Computed values

| compound | space group | case | method | remark | result | experimental value |
|---|---|---|---|---|---|---|
| (100)-oriented ordered InP₀.₆Sb₀.₄ surface | C2, #5 | film 9.7 angstroms in thickness | DFT (LDA) | - | computed lowest direct band-gap energy E_dir 1.024 eV | - |
| (112̄0)-oriented CoFeMn₂ surface | R3m, #160 | film 7.3 angstroms in thickness | DFT (PBEsol) | doubtful | workfunction 4.14 eV | - |
| Hg5O4Cl2 | Ibam | neutral Hg vacancy (site 3 of 3), 44-atom cell | DFT (PBEsol) | doubtful: the moment doesn't fit the electron count, so bands are partly filled on this k-mesh | computed widest gap in the density of states around EF 0.506 eV; computed E_LUMO − E_HOMO 0.000 eV | - |
| MgGaAlSe2Te2 | P1 | - | vdW-DF2 | - | computed widest gap in the density of states around EF 1.658 eV; computed E_LUMO − E_HOMO 1.658 eV | - |
| MgAcReO6 | P312 | (11-20) surface, 10.5 Å film | revTPSS | - | EA 5.16 eV | - |
| digallium pentatelluride (Ga₂Te₅) | I4/m, #87 | substitutional Ta on the Te site (Ta_Te) (3-fold site), 1/20 substitution | hybrid DFT (HSE06) | - | computed widest gap in the density of states around EF 0.492 eV; computed E_LUMO − E_HOMO 0.492 eV; total spin moment ms of the cell 1 μB; maximum spin magnetic moment on a single atom 0.535 μB | Ga2Te5 (I4/m): smallest direct gap 1.36 eV (film, optical absorption corrected for scattering) |
| AuInAg₆ | Pmm2, #25 | - | DFT (r2SCAN) | - | density ρ 11.18 g/cm3; mean nearest-neighbor separation 2.902 Å; In–neighbour distance averaged over the 12 closest atoms 2.938 Å; Au–neighbour distance averaged over the 12 closest atoms 2.925 Å | - |
| ZnCaSrS₃ | Cmcm, #63 | - | DFT (PBEsol) | - | photon energy at which the absorption coefficient reaches 10 μm⁻¹ 3.637 eV; 589 nm reflectivity 20.07 %; optical constant n at 589 nm 2.623; extinction coefficient κ (λ = 589 nm) 0.000; optical constant n at 193 nm 2.119; extinction coefficient κ (λ = 193 nm) 1.772 | - |